DFT results

rutile-type O2Ru was studied in PET-MAD-S 1.6 (machine-learned potential), where its cell volume per atom equals 10.4 Å^3/atom. In experiments on it, the volume is 10.45 Å³/atom (diffraction).

Within MACE-MPA-0 (machine-learned potential), trigonal ordered In0.5Al0.5N in P3m1, No. 156 (+1.5% uniaxial deformation along [0001]) is found to have a cell volume per atom of 13.3 Å^3/atom.

beta-AuTi3 was studied in PBEsol (remark: without LO-TO splitting), where its ω_max(Γ) equals 318 cm^-1.

Within HSE06, orthorhombic AuCuO in Cmme, No. 67 (under 6 GPa) is found to have a computed Eg of 0.92 eV.

Within PBEsol, WMoO6 in Fm-3m (+3% biaxial strain in the (001) plane) is found to have a ΔE vs. the undeformed cell of 39.31 meV per atom and an average in-plane stress (σxx + σyy)/2 (tensile > 0) of 15.33 GPa.

rhombohedral B3Ba3CaF3Mg2O9 in R3, No. 146 was studied in SevenNet-0 (machine-learned potential), where its formation energy from the elements equals -3.01 eV atom⁻¹.

Within PET-MAD-S 1.6 (machine-learned potential), CdZnO2 in P-4m2 (+0.5% biaxial strain in the (100) plane) is found to have a cell volume per atom of 13.9 Å^3/atom.

trigonal HgS3Zn2 in P3m1, No. 156 (+0.5% (0001) biaxial strain) was studied in PET-MAD-S 1.6 (machine-learned potential), where its ΔE vs. the undeformed cell equals 0.404 meV per atom and its average in-plane stress (σxx + σyy)/2 (tensile > 0) equals 0.584 GPa.

In2AlP3 in P3m1 was studied in PBE, where its min. optical phonon freq. at Γ (imag. as negative) equals 50.36 cm^-1.

In4AlP2Sb3 in Cm (on the lattice of In4AlAs2Sb3) was studied in PBE, where its computed Eg equals 0.00 eV.

monoclinic NbO5Ta in C2/m, No. 12 (-2.4% uniaxial deformation along [010]) was studied in PBEsol, where its computed direct gap Eg,dir equals 2.379 eV.

tetragonal O6PbSrTi2 in I-42m, No. 121 (+1% (001) biaxial strain, out-of-plane dimension fixed) was studied in PBE (remark: doubtful), where its hole effective mass (harmonic mean over directions) equals 1.692 m₀.